First-principles data

We ran r2SCAN+U on Na₂CrMoO₄ [P2/m] and found that its maximum local moment m_max is 2.47 Bohr magnetons, its μ_0M is 0.00 T and its energy advantage of parallel spin alignment over the best alternative arrangement is -86 meV per magnetic atom.
We ran r2SCAN+rVV10 on KCo₂Te₂ [Cmmm] and found that its maximum local moment m_max is 2.01 Bohr magnetons, its μ_0M is 0.00 T and its energy advantage of parallel spin alignment over the best alternative arrangement is -37 meV per magnetic atom.
When Mn₃Rh₄Te [R3̄m] is calculated with r2SCAN, the maximum local moment m_max is 4.07 Bohr magnetons, the μ_0M is 1.46 T, the magnitude of the spin polarisation of the Fermi-level density of states is 100 % and the energy advantage of parallel spin alignment over the best alternative arrangement is 25 meV per magnetic atom.
We ran r2SCAN+U on NiMn2OsO6 [P1] and found that its maximum local moment m_max is 3.84 Bohr magnetons, its μ_0M is 0.44 T, its magnitude of the spin polarisation of the Fermi-level density of states is 100 % and its energy advantage of parallel spin alignment over the best alternative arrangement is -8.4 meV per magnetic atom.
When Ba₄Co₆O₁₃ [I4̄3m] is calculated with r2SCAN+U, the maximum local moment m_max is 2.73 Bohr magnetons, the μ_0M is 0.00 T and the energy advantage of parallel spin alignment over the best alternative arrangement is -272 meV per magnetic atom.
We ran PBE on MgMnNi₂ [Fm3̄m] and found that its maximum local moment m_max is 3.40 Bohr magnetons, its μ_0M is 1.01 T, its magnitude of the spin polarisation of the Fermi-level density of states is 40 % and its energy advantage of parallel spin alignment over the best alternative arrangement is 34 meV per magnetic atom.
When Fe₃PdB [Pm3̄m] is calculated with r2SCAN, the maximum local moment m_max is 2.72 Bohr magnetons, the μ_0M is 1.67 T, the magnitude of the spin polarisation of the Fermi-level density of states is 61 % and the energy advantage of parallel spin alignment over the best alternative arrangement is 135 meV per magnetic atom. Experiment gives Fe3PdB (amorphous) a saturation moment per atom of 1.42 μB (4.2 K, total moment divided by Fe atoms, vibrating sample magnetometer).
We ran r2SCAN+rVV10 on Cs3Zr2Cl9 [R-3m] (remark: the magnetic order is undecided) and found that its maximum local moment m_max is 0.52 Bohr magnetons and its μ_0M is 0.03 T.
When NbVO₂ [R3̄m] is calculated with r2SCAN, the maximum local moment m_max is 1.06 Bohr magnetons, the μ_0M is 0.10 T, the magnitude of the spin polarisation of the Fermi-level density of states is 19 % and the energy advantage of parallel spin alignment over the best alternative arrangement is -49 meV per magnetic atom.
We ran r2SCAN+U on Ni3TeO6 [P1] (remark: the magnetic order is undecided) and found that its maximum local moment m_max is 1.72 Bohr magnetons, its μ_0M is 0.05 T and its energy advantage of parallel spin alignment over the best alternative arrangement is -4 meV per magnetic atom. Measurements on Ni3TeO6 (R3) find an ordered moment of 1.93 μB (for Ni, 1.5 K, neutron powder diffraction).
When Fe₂IrTcO₈ [P2] is calculated with r2SCAN, the maximum local moment m_max is 3.68 Bohr magnetons, the μ_0M is 0.00 T, the magnitude of the spin polarisation of the Fermi-level density of states is 99 % and the energy advantage of parallel spin alignment over the best alternative arrangement is -68 meV per magnetic atom.
We ran HSE06 on Cr2O5 [C2/m] and found that its maximum local moment m_max is 0.75 Bohr magnetons and its μ_0M is 0.00 T.
When Ba₃Mn₄Ni₂P₆ [P3̄m1] is calculated with r2SCAN, the maximum local moment m_max is 3.79 Bohr magnetons, the μ_0M is 0.00 T, the magnitude of the spin polarisation of the Fermi-level density of states is 0.0 % and the energy advantage of parallel spin alignment over the best alternative arrangement is -367 meV per magnetic atom.
We ran r2SCAN on Na₂LiNiH₆ [Fm3̄m] and found that its maximum local moment m_max is 0.52 Bohr magnetons, its μ_0M is 0.12 T, its magnitude of the spin polarisation of the Fermi-level density of states is 30 % and its energy advantage of parallel spin alignment over the best alternative arrangement is 14 meV per magnetic atom.
When Rb₃Cr₄F₁₂ [P1] is calculated with r2SCAN+U, the maximum local moment m_max is 3.09 Bohr magnetons, the μ_0M is 0.62 T and the energy advantage of parallel spin alignment over the best alternative arrangement is 4 meV per magnetic atom.
When MnRhGe [P6̄2m] is calculated with r2SCAN, the maximum local moment m_max is 3.91 Bohr magnetons, the magnitude of the spin polarisation of the Fermi-level density of states is 29 % and the energy advantage of parallel spin alignment over the best alternative arrangement is 55.1 meV per magnetic atom.
When LiFe(SO4)F2 [P-1] is calculated with r2SCAN+U, the maximum local moment m_max is 4.07 Bohr magnetons, the μ_0M is 0.00 T and the energy advantage of parallel spin alignment over the best alternative arrangement is -45 meV per magnetic atom.
When LiCrVF6 [P-31c] is calculated with PBE, the maximum local moment m_max is 2.67 Bohr magnetons, the μ_0M is 0.70 T and the energy advantage of parallel spin alignment over the best alternative arrangement is 22 meV per magnetic atom.
We ran r2SCAN on YMnCo₄ [P6₃mc] and found that its maximum local moment m_max is 3.94 Bohr magnetons, its μ_0M is 1.43 T, its magnitude of the spin polarisation of the Fermi-level density of states is 71 % and its energy advantage of parallel spin alignment over the best alternative arrangement is 115 meV per magnetic atom.
When Cm₂Ti₂O₅S₂ [I4/mmm] is calculated with r2SCAN+rVV10, the maximum local moment m_max is 6.50 Bohr magnetons, the μ_0M is 0.00 T and the energy advantage of parallel spin alignment over the best alternative arrangement is -14 meV per magnetic atom.
We ran r2SCAN on Mn₄Co₃GaC [I4mm] and found that its maximum local moment m_max is 2.96 Bohr magnetons, its μ_0M is 1.91 T, its magnitude of the spin polarisation of the Fermi-level density of states is 10 % and its energy advantage of parallel spin alignment over the best alternative arrangement is 33.2 meV per magnetic atom.
We ran r2SCAN on SrCuF₄ [Cmc2₁] and found that its maximum local moment m_max is 0.74 Bohr magnetons, its μ_0M is 0.00 T and its energy advantage of parallel spin alignment over the best alternative arrangement is -24 meV per magnetic atom.
We ran r2SCAN on CoGa2S4 [I-4] and found that its maximum local moment m_max is 2.34 Bohr magnetons, its μ_0M is 0.00 T and its energy advantage of parallel spin alignment over the best alternative arrangement is -9 meV per magnetic atom.
We ran PBE on Ba₂MnSbO₆ [Fm3̄m] and found that its maximum local moment m_max is 3.11 Bohr magnetons, its μ_0M is 0.00 T, its magnitude of the spin polarisation of the Fermi-level density of states is 0.0 % and its energy advantage of parallel spin alignment over the best alternative arrangement is -13 meV per magnetic atom.
When Mn₂WMoO₆ [P1] is calculated with r2SCAN+U, the maximum local moment m_max is 4.12 Bohr magnetons, the μ_0M is 0.00 T and the energy advantage of parallel spin alignment over the best alternative arrangement is -63 meV per magnetic atom.
We ran r2SCAN+U on FeOCl [Imm2] and found that its maximum local moment m_max is 3.80 Bohr magnetons, its μ_0M is 0.00 T and its energy advantage of parallel spin alignment over the best alternative arrangement is -188 meV per magnetic atom.
When BaCo₂O₄ [Cmc2₁] is calculated with r2SCAN+U, the maximum local moment m_max is 2.72 Bohr magnetons, the μ_0M is 0.00 T and the energy advantage of parallel spin alignment over the best alternative arrangement is -262 meV per magnetic atom.
We ran r2SCAN+rVV10 on SrNi3O6 [R3] and found that its maximum local moment m_max is 1.39 Bohr magnetons, its μ_0M is 0.00 T and its energy advantage of parallel spin alignment over the best alternative arrangement is -24 meV per magnetic atom.
When Ba2UHfO6 [Fm-3m] is calculated with r2SCAN (remark: the magnetic order is undecided), the maximum local moment m_max is 1.62 Bohr magnetons, the μ_0M is 0.14 T and the energy advantage of parallel spin alignment over the best alternative arrangement is 0.4 meV per magnetic atom.
We ran r2SCAN on CaEuAs [R3m] and found that its maximum local moment m_max is 6.90 Bohr magnetons, its μ_0M is 0.85 T, its magnitude of the spin polarisation of the Fermi-level density of states is 74 % and its energy advantage of parallel spin alignment over the best alternative arrangement is 5 meV per magnetic atom.
When Ni₆GaSe₂ [I4mm] is calculated with r2SCAN (remark: the magnetic order is undecided), the maximum local moment m_max is 0.27 Bohr magnetons, the μ_0M is 0.02 T, the magnitude of the spin polarisation of the Fermi-level density of states is 12 % and the energy advantage of parallel spin alignment over the best alternative arrangement is 0.0 meV per magnetic atom.
When LaYAl₂ [P2₁/m] is calculated with r2SCAN, the maximum local moment m_max is 0.10 Bohr magnetons, the μ_0M is 0.06 T, the magnitude of the spin polarisation of the Fermi-level density of states is 17 % and the energy advantage of parallel spin alignment over the best alternative arrangement is 10 meV per magnetic atom.